{"formula": "monoclinic La2YIn3Te6", "sg": "C2/m", "xc": "PET-OMat-S (machine-learned potential)", "isotropic shear modulus μ (Hill approximation) [GPa]": 17.29, "E_Hill [GPa]": 42.68, "ν_VRH": 0.234, "longitudinal wave velocity of the polycrystalline aggregate [km/s]": 2.985, "polycrystalline transverse sound velocity [km/s]": 1.759, "θD from elastic constants [K]": 174.8}
{"formula": "orthorhombic AuCu2Mg", "sg": "F222", "xc": "PET-MAD-S 1.6 (machine-learned potential)", "isotropic shear modulus μ (Hill approximation) [GPa]": 37.50, "E_Hill [GPa]": 100.6, "ν_VRH": 0.341, "longitudinal wave velocity of the polycrystalline aggregate [km/s]": 3.938, "polycrystalline transverse sound velocity [km/s]": 1.933, "θD from elastic constants [K]": 265.6}
{"formula": "Fe2Ga3", "sg": "P-3m1", "xc": "MACE-MPA-0 (machine-learned potential)", "isotropic shear modulus μ (Hill approximation) [GPa]": 48.81, "E_Hill [GPa]": 127.2, "C11 [GPa]": 167.0, "C12 [GPa]": 93.13, "C13 [GPa]": 48.85, "C33 [GPa]": 256.8}
{"formula": "monoclinic In8Ga4Sb5P7", "sg": "C2", "xc": "PET-OMAD-S (machine-learned potential)", "isotropic shear modulus μ (Hill approximation) [GPa]": 25.76, "E_Hill [GPa]": 66.92, "max. Γ phonon freq. (computed cell) [cm⁻¹]": 325.5, "mixing energy relative to In2GaP3 and In2GaSb3 in the P-4m2 structure [meV per atom]": 39.43, "ν_VRH": 0.299, "empirically predicted hardness HV [GPa]": 3.889}
{"formula": "Al4Se5S", "sg": "Cm", "xc": "PET-MAD-S 1.6 (machine-learned potential)", "isotropic shear modulus μ (Hill approximation) [GPa]": 21.93, "E_Hill [GPa]": 53.89, "max. Γ phonon freq. (computed cell) [cm⁻¹]": 486.7, "mixing energy relative to Al2S3 and Al2Se3 in the Imm2 structure [meV per atom]": 0.972, "ν_VRH": 0.229, "longitudinal wave velocity of the polycrystalline aggregate [km/s]": 4.175}
{"formula": "tetragonal LaAc", "sg": "P4/mmm", "xc": "MACE-MPA-0 (machine-learned potential)", "isotropic shear modulus μ (Hill approximation) [GPa]": 16.77, "E_Hill [GPa]": 40.54, "ν_VRH": 0.209, "longitudinal wave velocity of the polycrystalline aggregate [km/s]": 2.482, "polycrystalline transverse sound velocity [km/s]": 1.506, "θD from elastic constants [K]": 143.6}
{"formula": "ScInAl2N4", "sg": "R-3m", "xc": "DFT-PBEsol", "isotropic shear modulus μ (Hill approximation) [GPa]": 145.9, "E_Hill [GPa]": 359.4, "C11 [GPa]": 437.8, "C12 [GPa]": 132.6}
{"formula": "orthorhombic ScSeCl", "sg": "Pmmn", "xc": "rVV10", "isotropic shear modulus μ (Hill approximation) [GPa]": 17.10, "E_Hill [GPa]": 43.62, "ν_VRH": 0.276}
{"formula": "orthorhombic PbCdSn2Te2Se2", "sg": "Pmmm", "xc": "DFT-PBEsol", "isotropic shear modulus μ (Hill approximation) [GPa]": 25.23, "E_Hill [GPa]": 65.26, "ν_VRH": 0.293, "longitudinal wave velocity of the polycrystalline aggregate [km/s]": 3.472, "polycrystalline transverse sound velocity [km/s]": 1.878, "θD from elastic constants [K]": 205.1}
{"formula": "ZnO (zinc oxide)", "measured": "shear modulus = 45.6 GPa (ceramic, pore-free), Young's modulus = 124 GPa (wurtzite), C11 = 206 GPa (wurtzite, 298 K), C12 = 121.1 GPa (zincite, single crystal, 298 K), C13 = 105.1 GPa (zincite, single crystal, 298 K), C33 = 210.9 GPa (single crystal, 300 K)", "xc": "CHGNet 0.3.0 (machine-learned potential)", "isotropic shear modulus μ (Hill approximation) [GPa]": 32.31, "E_Hill [GPa]": 89.03, "C11 [GPa]": 167.2, "C12 [GPa]": 107.5, "C13 [GPa]": 91.77, "C33 [GPa]": 177.2}
{"formula": "cubic SrPtIn", "sg": "P2_13", "xc": "PET-OMat-S (machine-learned potential)", "isotropic shear modulus μ (Hill approximation) [GPa]": 12.50, "E_Hill [GPa]": 34.43, "C11 [GPa]": 63.67, "C12 [GPa]": 38.20, "C44 [GPa]": 12.35, "ν_VRH": 0.377}
{"formula": "orthorhombic Zr4N4AtI3", "sg": "Fmm2", "xc": "PET-MAD-S 1.6+D3(BJ) (machine-learned potential)", "isotropic shear modulus μ (Hill approximation) [GPa]": 25.57, "E_Hill [GPa]": 62.47, "max. Γ phonon freq. (computed cell) [cm⁻¹]": 712.4, "mixing energy relative to ZrNAt and ZrNI in the Pmmn structure [meV per atom]": 5.374, "ν_VRH": 0.222}
{"formula": "monoclinic Zn3Al3As2PS3", "sg": "Cm", "xc": "PET-OMat-S (machine-learned potential)", "isotropic shear modulus μ (Hill approximation) [GPa]": 37.49, "E_Hill [GPa]": 94.84, "max. Γ phonon freq. (computed cell) [cm⁻¹]": 431.1, "mixing energy relative to ZnAlAsS and ZnAlPS in the R3m structure [meV per atom]": -0.083, "ν_VRH": 0.265, "longitudinal wave velocity of the polycrystalline aggregate [km/s]": 5.727}
{"formula": "orthorhombic Ti3Rh2NiGaAl2", "sg": "Amm2", "xc": "PET-OMat-S (machine-learned potential)", "isotropic shear modulus μ (Hill approximation) [GPa]": 63.09, "E_Hill [GPa]": 165.5, "ν_VRH": 0.312}
{"formula": "monoclinic CdHg5S3Se3", "sg": "Cm", "xc": "Stillinger-Weber (force field)", "isotropic shear modulus μ (Hill approximation) [GPa]": 23.30, "E_Hill [GPa]": 61.83, "max. Γ phonon freq. (computed cell) [cm⁻¹]": 341.1, "mixing energy relative to Hg2SSe and Cd2SSe in the R3m structure [meV per atom]": -1.494, "ν_VRH": 0.327, "longitudinal wave velocity of the polycrystalline aggregate [km/s]": 3.459}
{"formula": "hexagonal MgCu3Zn2", "sg": "P6_3/mmc", "xc": "PET-OMat-S (machine-learned potential)", "isotropic shear modulus μ (Hill approximation) [GPa]": 35.52, "E_Hill [GPa]": 93.91, "C11 [GPa]": 162.3, "C12 [GPa]": 82.77, "C13 [GPa]": 53.31, "C33 [GPa]": 112.1}
{"formula": "Hg2SiGeS2", "sg": "Pc", "xc": "PET-OMAD-S (machine-learned potential)", "isotropic shear modulus μ (Hill approximation) [GPa]": 12.89, "E_Hill [GPa]": 32.98, "max. Γ phonon freq. (computed cell) [cm⁻¹]": 344.0, "mixing energy relative to HgGeS and HgSiS in the Pmn21 structure [meV per atom]": -1.762, "ν_VRH": 0.280, "longitudinal wave velocity of the polycrystalline aggregate [km/s]": 2.393}
{"formula": "triclinic KNa2Pb2Cl8", "sg": "P-1", "xc": "PET-MAD-S 1.6 (machine-learned potential)", "isotropic shear modulus μ (Hill approximation) [GPa]": 5.87, "E_Hill [GPa]": 14.74, "max. Γ phonon freq. (computed cell) [cm⁻¹]": 201.8, "mixing energy relative to K3Pb2Cl8 and Na3Pb2Cl8 in the P-1 structure [meV per atom]": 15.36, "ν_VRH": 0.255, "longitudinal wave velocity of the polycrystalline aggregate [km/s]": 2.341}
{"formula": "Al2Ga3N3As2", "sg": "C2", "xc": "PET-OMat-S+D3(BJ) (machine-learned potential)", "isotropic shear modulus μ (Hill approximation) [GPa]": 70.16, "E_Hill [GPa]": 176.2, "max. Γ phonon freq. (computed cell) [cm⁻¹]": 619.1, "mixing energy relative to Al5N3As2 and Ga5N3As2 in the C2 structure [meV per atom]": -39.51, "ν_VRH": 0.256, "empirically predicted hardness HV [GPa]": 10.59}
{"formula": "tetragonal Sr4ZnCdGe4O2S12", "sg": "P-4", "xc": "DFT-HSE06", "isotropic shear modulus μ (Hill approximation) [GPa]": 20.81, "E_Hill [GPa]": 54.00, "mixing energy relative to Sr2ZnGe2OS6 and Sr2CdGe2OS6 in the P-421m structure [meV per atom]": 0.991, "ν_VRH": 0.298, "longitudinal wave velocity of the polycrystalline aggregate [km/s]": 4.488, "polycrystalline transverse sound velocity [km/s]": 2.408}
{"formula": "monoclinic SrCa4Au2", "sg": "P2_1/m", "xc": "MACE-MPA-0 (machine-learned potential)", "isotropic shear modulus μ (Hill approximation) [GPa]": 9.40, "E_Hill [GPa]": 25.08, "ν_VRH": 0.334, "longitudinal wave velocity of the polycrystalline aggregate [km/s]": 2.857, "polycrystalline transverse sound velocity [km/s]": 1.425, "θD from elastic constants [K]": 148.6}
{"formula": "orthorhombic Mo2IrPt5", "sg": "Amm2", "xc": "MACE-MPA-0 (machine-learned potential)", "isotropic shear modulus μ (Hill approximation) [GPa]": 118.2, "E_Hill [GPa]": 311.5, "max. Γ phonon freq. (computed cell) [cm⁻¹]": 178.7, "mixing energy relative to MoIr3 and MoPt3 in the P63/mmc structure [meV per atom]": 28.39, "ν_VRH": 0.318, "longitudinal wave velocity of the polycrystalline aggregate [km/s]": 4.867}
{"formula": "WNi3", "sg": "P63/mmc", "xc": "MACE-MPA-0 (machine-learned potential)", "isotropic shear modulus μ (Hill approximation) [GPa]": 89.81, "E_Hill [GPa]": 236.7, "C11 [GPa]": 335.9, "C12 [GPa]": 146.6, "C13 [GPa]": 144.3, "C33 [GPa]": 410.3}
{"formula": "tetragonal Sr3Mg2", "sg": "P4/mmm", "xc": "PET-OMAD-S (machine-learned potential)", "isotropic shear modulus μ (Hill approximation) [GPa]": 10.67, "E_Hill [GPa]": 26.40, "C11 [GPa]": 26.69, "C12 [GPa]": 11.01, "C13 [GPa]": 13.19, "C33 [GPa]": 22.28}
{"formula": "monoclinic Hf3ZrV4C6N2", "sg": "Pm", "xc": "PET-OMAD-S (machine-learned potential)", "isotropic shear modulus μ (Hill approximation) [GPa]": 178.6, "E_Hill [GPa]": 434.9, "max. Γ phonon freq. (computed cell) [cm⁻¹]": 685.7, "mixing energy relative to Hf2V2C3N and Zr2V2C3N in the R-3m structure [meV per atom]": -0.471, "ν_VRH": 0.218, "longitudinal wave velocity of the polycrystalline aggregate [km/s]": 7.264}
{"formula": "rhombohedral MgZnIn4O8", "sg": "R3m", "xc": "MACE-MPA-0 (machine-learned potential)", "isotropic shear modulus μ (Hill approximation) [GPa]": 53.24, "E_Hill [GPa]": 141.0, "C11 [GPa]": 221.4, "C12 [GPa]": 101.6, "C13 [GPa]": 86.76, "C33 [GPa]": 211.3}
{"formula": "orthorhombic Au8Ag3Al2", "sg": "Cmmm", "xc": "MACE-MPA-0 (machine-learned potential)", "isotropic shear modulus μ (Hill approximation) [GPa]": 13.17, "E_Hill [GPa]": 37.19, "ν_VRH": 0.412, "longitudinal wave velocity of the polycrystalline aggregate [km/s]": 2.590, "polycrystalline transverse sound velocity [km/s]": 1.003, "θD from elastic constants [K]": 126.8}
{"formula": "trigonal Al4PAsSb2", "sg": "P3m1", "xc": "PET-OMAD-S+D3(BJ) (machine-learned potential)", "isotropic shear modulus μ (Hill approximation) [GPa]": 28.90, "E_Hill [GPa]": 75.44, "C11 [GPa]": 101.0, "C12 [GPa]": 47.85, "C13 [GPa]": 39.72, "C33 [GPa]": 126.2}
{"formula": "FeCoPd2Ni5", "sg": "Cm", "xc": "PET-OMat-S (machine-learned potential)", "isotropic shear modulus μ (Hill approximation) [GPa]": 77.91, "E_Hill [GPa]": 203.0, "max. Γ phonon freq. (computed cell) [cm⁻¹]": 256.3, "mixing energy relative to Co2Pd2Ni5 and Fe2Pd2Ni5 in the C2/m structure [meV per atom]": -2.910, "ν_VRH": 0.303, "longitudinal wave velocity of the polycrystalline aggregate [km/s]": 5.369}
{"formula": "VMoSiGe3", "sg": "Cm", "xc": "PET-OMat-S (machine-learned potential)", "isotropic shear modulus μ (Hill approximation) [GPa]": 117.1, "E_Hill [GPa]": 279.3, "max. Γ phonon freq. (computed cell) [cm⁻¹]": 308.4, "mixing energy relative to VMoGe4 and VMoSi4 in the Cmme structure [meV per atom]": 27.48, "ν_VRH": 0.193, "longitudinal wave velocity of the polycrystalline aggregate [km/s]": 6.440}
{"formula": "triclinic Ag4Ga4Se3S5", "sg": "P1", "xc": "SevenNet-0 (machine-learned potential)", "isotropic shear modulus μ (Hill approximation) [GPa]": 15.79, "E_Hill [GPa]": 42.93, "max. Γ phonon freq. (computed cell) [cm⁻¹]": 302.9, "mixing energy relative to AgGaS2 and AgGaSe2 in the Pna21 structure [meV per atom]": 4.222, "ν_VRH": 0.359, "longitudinal wave velocity of the polycrystalline aggregate [km/s]": 3.836}
{"formula": "tetragonal MoIr2Co", "sg": "I4/mmm", "xc": "SevenNet-0 (machine-learned potential)", "isotropic shear modulus μ (Hill approximation) [GPa]": 62.81, "E_Hill [GPa]": 173.8, "C11 [GPa]": 321.9, "C12 [GPa]": 231.9, "C13 [GPa]": 230.9, "C33 [GPa]": 251.8}